DFT results

MnCoP4 (P2/m) was studied in PBEsol, where its V/N equals 12.5 Å³/atom.
In the lab, Cl2 Hg3 Te2 (I213) shows a volume of 29.01 Å³/atom (diffraction). Cl2 Hg3 Te2 (I2₁3) was studied in MS1, where its V/N equals 31.6 Å³/atom.
Within optB86b-vdW+U, half-Heusler DyPdBi (remark: not the ground state) is found to have a V/N of 25.0 Å³/atom.
Within r2SCAN, Al3 Sc1 (R3̄m) is found to have a V/N of 17.1 Å³/atom.
Within r2SCAN, C1 Sc1 Se1 Y1 (P6₃mc) is found to have a V/N of 18.3 Å³/atom.
Bi6 Ca1 Pt5 (R32) was studied in HSE06, where its V/N equals 24.8 Å³/atom.
Li1 Sc1 Te2 (P3̄m1) was studied in LDA, where its V/N equals 23.9 Å³/atom.
As measured, unstrained Ga2 Se2 Te1 (I41md) has a volume of 28.26 Å³/atom (diffraction). Within PBEsol, Ga2 Se2 Te1 (I4₁md) (uniaxially strained by -3% along [001]) is found to have a V/N of 27.6 Å³/atom.
Be1 Mg1 O4 Zn2 (P3m1) was studied in MS1, where its V/N equals 10.8 Å³/atom.
Within optB88-vdW, Br4 Ga1 Hg1 (P1̄) (at 6 GPa) is found to have a V/N of 25.8 Å³/atom.
Within PBEsol, Ba1 Ga4 Pt3 (P4/mmm) is found to have a V/N of 19.4 Å³/atom.
Cu1 Mg3 O4 (Pm3̄m) was studied in r2SCAN, where its V/N equals 9.2 Å³/atom.
Within PET-OMAD-S (machine-learned potential), Al2 Ru1 Ti1 (P4/mmm) is found to have a V/N of 14.7 Å³/atom.
SnGeSeTe (P4mm) was studied in PBEsol, where its V/N equals 27.1 Å³/atom.
C1 Hf3 Si1 (Cmcm) was studied in HSE12s, where its V/N equals 16.5 Å³/atom.
Within optB88-vdW, HfNb3Si2C6 (P3m1) is found to have a V/N of 13.3 Å³/atom.
Within PBEsol, AlInGa2P3As (Cm) is found to have a V/N of 22.0 Å³/atom.
Ag1 C1 Y2 (R3̄m) was studied in r2SCAN+SOC, where its V/N equals 21.1 Å³/atom.
Within PET-OMAD-S (machine-learned potential), Cd3 Se1 Sn1 Te3 (R3m) is found to have a V/N of 26.6 Å³/atom.
Experimentally, unstrained WN (P-6m2) has a volume of 10.23 Å³/atom (diffraction). NbO-type WN (-1% biaxial strain parallel to (001)) was studied in rev-vdW-DF2, where its V/N equals 11.3 Å³/atom.
H5 Ir1 Sr2 (I4mm) (uniaxially strained by +2.4% along [001]) was studied in PET-OMAD-S (machine-learned potential), where its V/N equals 13.6 Å³/atom.
In the lab, unstrained NiSi2 (Fm-3m) shows a volume of 13.17 Å³/atom (diffraction). Within r2SCAN+rVV10, NiSi2 (Fm-3m) (+1.2% biaxial strain in the (111) plane) is found to have a V/N of 13.1 Å³/atom.
H (Pa3̄) (at 4 GPa) was studied in vdW-DF, where its V/N equals 7.3 Å³/atom.
Cr1 Hf2 Pd1 (Fm3̄m) was studied in r2SCAN, where its V/N equals 17.0 Å³/atom.
Within PBEsol, Mg1 Pb3 Se1 Te3 (R3m) is found to have a V/N of 38.6 Å³/atom.
Within PET-MAD-S 1.6 (machine-learned potential), KSrHgP (F-43m) is found to have a V/N of 28.4 Å³/atom.
Within MACE-MPA-0 (machine-learned potential), In2Al3N4Sb (Cm) (remark: doubtful: it relaxed to a cell whose proportions differ from the given one's by over 8%) is found to have a V/N of 15.6 Å³/atom.
Within LDA, Rb2Zn2OSe2 (C2/m) (+1% uniaxial strain along [100]) is found to have a V/N of 22.6 Å³/atom.
Cr1 Ti4 (I4/m) (-3% biaxial strain parallel to (001)) was studied in HSE06, where its V/N equals 15.4 Å³/atom.
Te4 W3 (P6₃/m) (uniaxially strained by -1.5% along [11̄00]) was studied in PBEsol, where its V/N equals 23.1 Å³/atom.
Within PBEsol, ordered PbS₀.₅Se₀.₅ (C2/m) is found to have a V/N of 27.0 Å³/atom.
NiCuAl (Cmcm) was studied in r2SCAN, where its V/N equals 11.7 Å³/atom.